First-principles data

BaAgP [P-6m2]
functional: HSE06
volume: 26.2 Å³/atom
experiment: BaAgP (P63/mmc): volume = 25.76 Å³/atom (diffraction)

InZn5 [P4/mmm]
functional: PET-OMAD-S (machine-learned potential)
volume: 16.1 Å³/atom

In2Ga4PAs5 [Pmm2]
functional: GFN1-xTB (tight binding)
volume: 24.2 Å³/atom

La2AgGa3 [P3m1], under 1.5 GPa pressure
functional: PBEsol
volume: 22.5 Å³/atom

K2PdO3 [C2/m]
functional: r²SCAN+rVV10
volume: 13.8 Å³/atom

Pd2InF8 [C2/m], uniaxial strain ∥ [010]: -0.5%
functional: LDA
volume: 12.4 Å³/atom

Al3As2Sb [P3m1]
functional: r²SCAN
volume: 25.0 Å³/atom

A-type Y2O3 [P-3m1]
functional: HSE06
volume: 13.5 Å³/atom
experiment: Y2O3 (Ia-3): volume = 15.07 Å³/atom (298 K, diffraction)